1. Sr2CdTeO6 (P21/c): r2SCAN+U, scaled to measurement energy of Mn²⁺'s emission from r2SCAN+U 2.19 eV
2. MgPdBi (P6_3/mmc): r2SCAN+rVV10 calculated band gap 0.00 eV
3. LiLa2FeO6 (Pmna): r2SCAN+U shear modulus 64 GPa, Young's modulus 164 GPa
4. NaCoGa6(001) (P4/mmm), another cut, no spin: r²SCAN surface energy 0.87 J/m²
5. Cs2AgI3 (Pnma): r2SCAN+rVV10 volume 45.4 Å³ per atom [expt.: volume = 45.63 Å³/atom (diffraction)]
6. LuAl23B48(0001) (P6/mmm): r²SCAN work function 3.78 eV
7. La2As3S (P2_1/m): r²SCAN net moment 0.00 μB per atom
8. Cd14SnSe16 (Cm), Cu interstitial defect: r2SCAN+rVV10 volume that one added Cu atom takes up 18.9 Å³, change of the cell's net moment with one Cu atom added 0.87 μB